DFT results

NaLiZnS2 (P3m1) was studied in DFT (PBEsol), where its electron effective mass m* equals 0.20 m_0.

Within DFT (PBEsol), FeRu4In5 (P4/mmm, no. 123) (at 10 GPa) is found to have a total magnetic moment per atom of 0.2 Bohr magnetons per atom.

RuGa2 (P4/mmm, no. 123) was studied in WC (remark: doubtful: it includes the strain energy of another functional's geometry), where its formation enthalpy equals -0.2 eV/atom. As measured, RuGa2 (Fddd) has a formation enthalpy of -123 kJ/mol (give or take 0.017, by direct synthesis calorimetry).

alpha-Sn (Fd-3m) was studied in PBEsol+SOC, where its atomic volume equals 35 Å³/atom. When it is measured, the volume is 34.19 Å³/atom (diffraction).

Within LDA+SOC, CI4 (I-42m, no. 121) (remark: doubtful) is found to have a hole conductivity effective mass (directional harmonic mean) of 1.313 m_0.

GdNiIn4Ge2 (R-3m) was studied in DFT (PBEsol), where its N(E) within ~0.2 eV of E_F equals 0.231 states/eV per atom, its spin polarisation near the Fermi level equals 7.86 % and its highest spin magnetic moment among all atomic sites equals 6.743 μ_B.

Within r2SCAN meta-GGA, Zn2GeTe4 (I-42m) is found to have a lattice constant a of 6.120 Å, a lattice constant c of 11.59 Å, a mass density of 5.459 g/cm^3 and an average distance from each atom to its closest neighbor of 2.624 Å.

Be3HgS4 (P-43m, no. 215) was studied in LC-ωPBE, where its calculated E_g equals 8.5 eV.

C8H8OS2 (P-1) (+1.5% biaxial strain in the (001) plane) was studied in r²SCAN+D3(BJ), where its strain energy per atom equals 0.250 meV atom⁻¹ and its half-trace of the in-plane stress tensor (compression negative) equals 0.278 GPa.

Within MACE-MPA-0 (machine-learned potential), KZn4As3 (P4/mmm, no. 123) is found to have an atomic volume of 23 Å³/atom.

Within DFT (PBEsol), Cu2PbSe2Te (Imm2, no. 44) is found to have a N(E) within ~0.2 eV of E_F of 0.620 states/eV per atom.

YSc3O6 (R-3, no. 148) was studied in MACE-MPA-0 (machine-learned potential), where its formation enthalpy equals -3.6 eV/atom.